Relaxed structures from a DFT study of GaP (F-43m) with Ge on 6.25% of the Ga sites (1.5×10²¹ cm⁻³); periodic array of neutral dopants, at the undoped r2SCAN lattice

They can include metastable forms, forms that only their symmetry keeps from distorting, and reference structures, such as a clean host or a free molecule. Many lattices were held, and may come from another functional.

A doped cell (Ga15GeP16), relaxed in r2SCAN on the undoped crystal's lattice:
{"group": "I-43m", "cell": {"a": 10.904}, "sites": [["Ga", "6b", 0, 0, 0.5], ["Ga", "24g", 0.0014, 0.2505, 0.7495], ["Ge", "2a", 0, 0, 0], ["P", "8c", 0.1267, 0.1267, 0.1267], ["P", "24g", 0.1247, 0.3749, 0.3749]]}
